FeNi2Se4 in C2/m, spin-parallel state by LDA => density of states within about 0.4 eV of the Fermi level 0.829 states/eV per atom, spin polarisation near the Fermi level -7.98 %, largest spin moment on one atom 0.378 μB
LiCdI3 in C2/m by optB88-vdW => hole mass (harmonic mean over directions) 0.878 m_e
WTa in Cmme, on the lattice of WMo by r2SCAN => density of states within about 0.2 eV of the Fermi level 0.626 states/eV per atom
VCo7 in P-6m2 by PBEsol (remark: doubtful) => density of states within about 0.2 eV of the Fermi level 0.966 states/eV per atom, spin polarisation near the Fermi level -44.08 %, shear modulus (Hill average) 124.1 GPa, Young's modulus (Hill average) 318.6 GPa, elastic constant C11 414.9 GPa, elastic constant C12 183.4 GPa
Sn3Ge2Si in P3m1, biaxially strained by -1.5% in the (0001) plane by MACE-MPA-0 (machine-learned potential) => volume 28.2 Å³/atom
ordered Mg0.5Zn0.375Cd0.125Se in C2, uniaxial strain ∥ [001]: +1.5% by r2SCAN => volume 25.3 Å³/atom
Ti2MoN3 in Immm by PET-OMat-S (machine-learned potential) (remark: without LO-TO splitting) => highest zone-center phonon frequency 536 cm-1
SnGa4S7 in Pc, biaxially strained by -1% in the (001) plane by PBEsol => volume 22.7 Å³/atom; vs experimental value: unstrained SnGa4S7 (Pc): volume = 22.91 Å³/atom (293 K, diffraction)
MgSc2Sn2 in P4/mbm, on the lattice of MgSc2Ge2 by r2SCAN => calculated band gap 0.00 eV
CaCu2SiSe3Te in Amm2, Cm order with 41% unlike pairs by HSE06 (remark: doubtful: it includes the strain energy of another functional's geometry) => energy relative to the Cm order with 54% unlike pairs -0.673 meV/atom
WPt3 in P4/mmm by RPA@r2SCAN => formation energy -0.23 eV/atom
ScFeC2 in Amm2, biaxially strained by -0.8% in the (001) plane by PBEsol => volume 10.2 Å³/atom
InGa2Al3As6 in P3m1 by PET-OMat-S (machine-learned potential) => elastic constant C44 30.19 GPa, Poisson's ratio (Hill average) 0.257, Vickers hardness (empirical estimate) 5.322 GPa, longitudinal speed of sound in a polycrystal 4.937 km/s, transverse speed of sound in a polycrystal 2.825 km/s, elastic Debye temperature 321.4 K
ordered SrPtSi0.5Ge2.5 in Amm2 by rMS-RPBEl (remark: doubtful: it includes the strain energy of another functional's geometry) => formation energy -0.65 eV/atom
Ru3Rh2Co2 in C2/m by MACE-MPA-0 (machine-learned potential) => shear modulus (Hill average) 146.5 GPa, Young's modulus (Hill average) 371.9 GPa, Poisson's ratio (Hill average) 0.270, longitudinal speed of sound in a polycrystal 6.442 km/s, transverse speed of sound in a polycrystal 3.619 km/s, elastic Debye temperature 506.0 K
C3H12AlN in R3m, biaxially strained by +1.2% in the (11-20) plane by rVV10 => mean electron effective mass 1.67 m_e